First-principles data

crystal & space group & case & functional & remark & result & lab value \\
\hline
AgInTe₂ & R3m & - & GGA-PBEsol & - & density of electronic states g(E) within roughly 0.2 eV on either side of the Fermi level 0.183 states/eV per atom; mean Fermi speed 3.591 10⁵ m/s; Voigt–Reuss–Hill shear modulus 10.59 GPa; Hill-averaged Young's modulus 29.34 GPa; elastic tensor component C11 62.37 GPa; elastic tensor component C12 43.27 GPa & - \\
TiSiC2 & P-4m2 & at 1.5 GPa & GGA-PBEsol & - & volume per atom 11.5 Å3/atom & - \\
Nb4AsP3 & C2 & +1.5% biaxial strain in the (001) plane, other dimensions held & mBEEF & - & calculated energy gap 0.00 eV & - \\
Cu₂MgS₂Se₂Si & C2 & - & PET-OMAD-S (machine-learned potential) & - & Voigt–Reuss–Hill shear modulus 26.10 GPa; Hill-averaged Young's modulus 69.94 GPa; Poisson's ratio (Voigt–Reuss–Hill average) 0.340; v_L (polycrystal) 5.055 km s⁻¹; S-wave velocity of the polycrystalline material 2.490 km s⁻¹; elastic Debye temperature θ_D 307.7 K & - \\
Bi₂Se₆Sr₃ & R3̄m & -0.5% uniaxial strain along [1-100] & rVV10 & without LO-TO splitting & highest phonon wavenumber at q = 0 (without LO–TO splitting) 191 cm-1 & - \\
Pd₈Te & I4/mmm & +1% uniaxial strain along [001] & r²SCAN+SOC & - & density of electronic states g(E) within roughly 0.2 eV on either side of the Fermi level 0.965 states/eV per atom & - \\
Cd4ZnS5 & I-4m2 & - & PBE0 & - & calculated minimum direct energy gap 2.936 eV & - \\
Ir2SbAsSe2 & P21 & - & SCAN & - & calculated energy gap 1.17 eV & - \\
Ga6N5As & P31m & - & r²SCAN & - & density 6.062 g cm⁻³; mean nearest-neighbor separation 1.993 Å; length of lattice vector a 5.746 Å; c lattice constant 5.397 Å; average distance from the Ga site to its first coordination shell 1.980 Å & - \\
GeO₄Zr & I4₁/amd & - & rigid-ion Morse (force field) & - & Voigt–Reuss–Hill shear modulus 73.36 GPa; Hill-averaged Young's modulus 199.2 GPa; elastic tensor component C11 426.8 GPa; elastic tensor component C12 164.8 GPa; elastic tensor component C13 132.4 GPa; elastic tensor component C33 394.1 GPa & - \\
Cs₂IN₃ & P4/mbm & - & GGA-PBEsol & - & elastic tensor component C44 8.21 GPa; maximum phonon frequency at Γ (simulation cell) 2085 cm-1; Poisson's ratio (Voigt–Reuss–Hill average) 0.264; v_L (polycrystal) 2.510 km s⁻¹; S-wave velocity of the polycrystalline material 1.421 km s⁻¹; elastic Debye temperature θ_D 152.9 K & - \\
Ga₂LuPd₂ & I4/mmm & on the lattice of LuPd2Si2 & r²SCAN & - & out-of-plane (c-axis) ρλ product 12.45 10⁻¹⁶ Ω m² & - \\
HSe₂Ta & R3m & - & rev-vdW-DF2 & - & directionally averaged hole effective mass (harmonic mean) 1.081 m₀; Voigt–Reuss–Hill shear modulus 32.86 GPa; Hill-averaged Young's modulus 81.08 GPa; elastic tensor component C11 202.2 GPa; elastic tensor component C12 55.77 GPa & - \\
ClCsF₆ & R3̄m & +2% uniaxial strain along [11-20], other dimensions held & SCAN+rVV10 & - & strain energy -0.147 meV atom⁻¹; tension-positive uniaxial stress 0.551 GPa & - \\
Al₄HfIr₅ & P4/mmm & - & SevenNet-0 (machine-learned potential) & - & elastic tensor component C44 46.28 GPa; Poisson's ratio (Voigt–Reuss–Hill average) 0.438; v_L (polycrystal) 4.267 km s⁻¹; S-wave velocity of the polycrystalline material 1.418 km s⁻¹; elastic Debye temperature θ_D 197.5 K & - \\
Ga₂PSb₅Sn₂Zn₂ & C2 & - & r²SCAN & - & ΔH_f -0.12 eV per atom & - \\
ordered BaSe₂.₅S₀.₅ & C2 & - & r²SCAN+D3(BJ) & - & directionally averaged hole effective mass (harmonic mean) 0.670 m₀ & - \\
Co₂Ni₂PdPt & Imm2 & - & EAM (force field) & - & volume per atom 12.2 Å3/atom & - \\
AlO₂SY & P4mm & - & r²SCAN & - & volume per atom 14.6 Å3/atom & - \\
In3NPAs & Cm & - & GGA-PBEsol & - & volume per atom 22.4 Å3/atom & - \\
Li₂MgSb₂Zn & P4̄m2 & - & BLYP & - & elastic Debye temperature θ_D 287.6 K & - \\
AlNbZn₂ & P4/mmm & - & r²SCAN & without LO-TO splitting & highest phonon wavenumber at q = 0 (without LO–TO splitting) 336 cm-1 & - \\
Cu7Ga & Fm-3m & - & r²SCAN & doubtful: the k-mesh, or the interpolation on it, may be too coarse & density of electronic states g(E) within roughly 0.2 eV on either side of the Fermi level 0.239 states/eV per atom & - \\
ordered MoS₀.₅Se₁.₅ & P3̄m1 & on the lattice of Ti2SSe3 & rVV10 & without LO-TO splitting & highest phonon wavenumber at q = 0 (without LO–TO splitting) 316 cm-1 & - \\
RbLiCdS2 & P3m1 & - & PET-MAD-S 1.6 (machine-learned potential) & - & bulk modulus B 35 GPa & - \\
Br₄Sn & P4̄3m & - & DD-r²SCANH & - & calculated minimum direct energy gap 5.402 eV & - \\
BrF₆Rb & R3̄m & +3% biaxial strain in the (10-10) plane, other dimensions held & TPSSh & - & calculated energy gap 4.99 eV & - \\
CuHfTi & I4mm & +3% uniaxial strain along [100], other dimensions held & r²SCAN & - & mean nearest-neighbor separation 2.752 Å; shortest center-to-vertex distance in the Ti coordination polyhedron 2.683 Å; longest Ti–neighbour distance in the first coordination sphere 3.424 Å & - \\
RbGaC2O6 & R-3 & - & HSE06 & - & ΔH_f -1.70 eV per atom & - \\
3R-WSe2 & R3m & -0.5% biaxial strain in the (0001) plane & GFN1-xTB (tight binding) & doubtful: it relaxed to a cell whose proportions differ from the given one's by over 8% & volume per atom 18.6 Å3/atom & unstrained WSe2 (P63/mmc): volume 20.26 Å³/atom (diffraction) \\
CCa₂CdIr & P4/mmm & on the lattice of Ca2IrAgC & vdW-DF-cx & - & density of electronic states g(E) within roughly 0.2 eV on either side of the Fermi level 0.423 states/eV per atom & - \\
CsCu₃S₂ & C2/m & on the lattice of TlCu3S2 & HSE06 & - & lowest ω_opt(Γ) (< 0 if imaginary) 26.06 cm-1 & - \\